Calculated properties

- V6C3B (space group R3, No. 146): vdW-DF-C09 (remark: doubtful: it includes the strain energy of another functional's geometry) E_f -0.53 eV/atom
- Sc4PbBaO8 (space group F-43m, No. 216): SevenNet-0 (machine-learned potential) E_f -3.02 eV/atom
- Ca2Cs2H2Cl3F (space group Cmme, No. 67): SevenNet-0+D3(BJ) (machine-learned potential) E_f -1.97 eV/atom
- CoIr2W (space group Ama2, No. 40): r²SCAN E_f -0.23 eV/atom
- CdMg3CsP3 (space group Pmm2, No. 25): LDA (remark: doubtful: it includes the strain energy of another functional's geometry) E_f -0.58 eV/atom
- SbAlO3 (space group R3m, No. 160): RPA@r2SCAN E_f -2.30 eV/atom
- YC12 (space group Fm-3m): PBEsol E_f 1.87 eV/atom
- Bi5Hf3In (space group P6/mmm, No. 191): PET-OMat-S (machine-learned potential) E_f 0.00 eV/atom
- Cu2BaSi (space group P6_3/mmc, No. 194): TM (remark: doubtful: it includes the strain energy of another functional's geometry) E_f -0.26 eV/atom
- Fe3Al (space group Fm-3m): PET-OMat-S (machine-learned potential) E_f -0.19 eV/atom [experimental value: formation enthalpy = -78 kJ/mol (assessed experimental data)]
- Al2SrP2 (space group P6_3/mmc, No. 194): PBEsol+D3 E_f -0.75 eV/atom
- NbLi3S2Se2 (space group Cc, No. 9), Cc-ordered, unlike-pair fraction 53%: HSE06 E_f -1.21 eV/atom
- Mn3CrP4 (space group Pm, No. 6): PBEsol E_f -0.72 eV/atom
- Ni3CuSn3 (space group Cm): LDA (remark: doubtful: it includes the strain energy of another functional's geometry) E_f -0.15 eV/atom
- GaSb4P2As3 (space group R3m, No. 160): PET-OMat-S (machine-learned potential) E_f 0.08 eV/atom
- Sc2FeAg (space group P4/mmm): RPA@PBEsol (remark: doubtful: it includes the strain energy of another functional's geometry) E_f -0.18 eV/atom
- Nb2V2Pt (space group Pm), Pm order with 52% unlike pairs: r²SCAN E_f -0.22 eV/atom
- SnCl3F3Si (space group C2/m, No. 12): r2SCAN+D3(BJ) E_f -1.80 eV/atom
- AlPtMo (space group Cmmm, No. 65): RPA@r2SCAN E_f -0.42 eV/atom
- RbCo3O6 (space group C2/m): MS-B86bl (remark: doubtful: it includes the strain energy of another functional's geometry) E_f -1.19 eV/atom
- Au2Ta (space group Immm, No. 71): LAK (remark: doubtful: it includes the strain energy of another functional's geometry) E_f 0.10 eV/atom
- MgPtGa (space group P-6m2): WC (remark: doubtful: it includes the strain energy of another functional's geometry) E_f -0.67 eV/atom
- TaCo (space group P4/nmm): r²SCAN (remark: doubtful: a missing or small moment may come from starting with too little spin, or none) E_f 0.04 eV/atom
- Ge4SF6 (space group R3): vdW-DF-C09 (remark: doubtful: it includes the strain energy of another functional's geometry) E_f -1.76 eV/atom